ZrO2 (space group P42/nmc) (+0.5% uniaxial strain along [110]) was studied in PET-OMat-S (machine-learned potential), where its volume equals 11.6 Å³/atom. Experiment gives unstrained ZrO2 (P42/nmc) a volume of 11.16 Å³/atom (diffraction).
Within PBEsol, orthorhombic perovskite rubidium niobate (-4.5% biaxial strain parallel to (001), zero out-of-plane strain) is found to have a mean distance to the nearest neighbour of 2.053 Å, a shortest distance from O to its first shell of neighbours of 1.869 Å and a longest distance from O to its first shell of neighbours of 1.923 Å.
Within PBEsol, rhombohedral Ni$_{2}$HfSrSb$_{2}$ (space group R3m) (ε_[1-100] = +1%, uniaxial) is found to have a lattice constant a of 4.353 Å, a lattice constant c of 23.69 Å, a density of 8.084 g/cm³, a mean distance to the nearest neighbour of 2.590 Å, a shortest distance from Ni to its first shell of neighbours of 2.376 Å and a longest distance from Ni to its first shell of neighbours of 2.682 Å.
tetragonal TiNbPb$_{2}$O$_{6}$ (space group P4/mmm) (+3.6% biaxial strain parallel to (110)) was studied in LDA, where its calculated band gap equals 0.00 eV.
Within PBEsol+D3(BJ)-ATM, tetragonal ordered Zr$_{0.5}$Ti$_{0.5}$O$_{2}$ (space group I-4m2) (+2% biaxial strain parallel to (001)) is found to have a mean electron mass of 0.69 m_e.
rhombohedral ordered Al$_{1.5}$Ga$_{0.5}$S$_{3}$ (space group R3) (ε_[0001] = +0.75%, uniaxial) was studied in HSE06@PBE, where its calculated band gap equals 2.68 eV.
A nanosheet of zinc selenogallate (ZnGa$_{2}$Se$_{4}$) was studied in PBE, where its electron affinity equals 4.51 eV.
Within PBEsol, TaWMo2N2 (space group P21/m) is found to have an energy of formation of -0.59 eV/atom.
Ba2ZrTiO6 (space group Fm-3m) was studied in PBEsol+U (remark: doubtful: it includes the strain energy of another functional's geometry), where its energy relative to the P4/mmm structure equals -17.22 meV/atom.
Sn4Ge3Si3 (space group Imm2) (+1.5% uniaxial strain along [001]) was studied in GFN1-xTB (tight binding), where its volume equals 26.9 Å³/atom.
Within PET-MAD-S 1.6 (machine-learned potential), rock-salt titanium(III) nitride (ε_[001] = -0.8%, uniaxial) is found to have an energy relative to the unstrained cell of 1.101 meV/atom and a uniaxial stress, positive in tension of -4.479 GPa.
Within PBE, monoclinic ordered Si$_{0.5}$Sn$_{0.5}$ (space group Cm) (-1% biaxial strain parallel to (001)) is found to have a volume of 27.7 Å³/atom.